DFT results

compound & symmetry & case & functional & remark & result & expt. \\
\hline
rhombohedral ordered W$_{0.8}$Mo$_{0.2}$S$_{2}$ & R3m, rhombohedral & P incorporated on the S sublattice ($\mathrm{P_{S}}$) (site 5 of 10), 1 in 30 & DFT-LDA & doubtful: it includes the strain energy of another functional's geometry & substitution energy E$_{sub}$ 1.9 eV & - \\
orthorhombic V$_{3}$Pd$_{4}$ & Cmmm, orthorhombic & Pt incorporated on the Pd sublattice ($\mathrm{Pt_{Pd}}$) (15-fold site), 1 in 16 & SCAN+rVV10 & doubtful: it includes the strain energy of another functional's geometry & substitution energy E$_{sub}$ -0.6 eV & - \\
triclinic HfTaSe$_{2}$Te$_{2}$ & P$\bar{1}$, triclinic & neutral vacant Te site ($\mathrm{Va_{Te}}$) (next to 1 Hf and 2 Ta), 24-atom cell & r²SCAN+D3(BJ) & - & DOS within ~0.4 eV of E$_{F}$ 0.387 states/eV per atom & - \\
ordered In$_{0.75}$Ga$_{0.25}$Se & - & 2D sheet & SCAN & doubtful & electron affinity (EA) 4.4 eV & - \\
tetragonal MnFeCo$_{2}$Ni$_{4}$ & P4/mmm, tetragonal & - & GGA-PBEsol & - & lattice constant a 3.464 Å; unit cell dimension c 7.101 Å & - \\
tetragonal Sc$_{2}$V$_{2}$GeSi & P4mm, tetragonal & As incorporated on the Ge sublattice ($\mathrm{As_{Ge}}$), 1 in 4 & r²SCAN & - & substitution energy E$_{sub}$ -1.0 eV & - \\
tetragonal ZrPd$_{3}$ & I4/mmm, tetragonal & - & r²SCAN & - & mean atomic volume 16 Å³/atom & ZrPd3 (P63/mmc): volume 15.74 Å³/atom (diffraction) \\
monoclinic Zn$_{2}$Si$_{3}$O$_{8}$ & C2/m, monoclinic & S incorporated on the O sublattice ($\mathrm{S_{O}}$) (site 1 of 4), 1 in 24 & GGA-PBEsol & - & calculated widest gap in the density of states around E$_{F}$ 3.095 eV; calculated gap between the highest occupied and lowest unoccupied levels 3.095 eV & - \\
In3As2Sb & Cmc21 & (010) surface, 11.4 Å film & HISS+SOC & - & calculated min. direct gap 1.233 eV & - \\
tetragonal Pu$_{2}$Ni$_{2}$Sn(100) slab & P4/mbm, tetragonal & 10.5 Å film & HSE & not the ground state; doubtful: it includes the strain energy of another functional's geometry & specific surface energy 1.2 J/m^2 & - \\
black orthorhombic caesium lead iodide(001) slab & - & 8.8 Å film & DFT-LDA & doubtful: it includes the strain energy of another functional's geometry & specific surface energy 0.2 J/m^2 & - \\
Ru2CoAl3 & P4/mmm & - & SevenNet-l3i5 (machine-learned potential) & without LO-TO splitting & ω$_{max}$(Γ) 341 cm-1 & - \\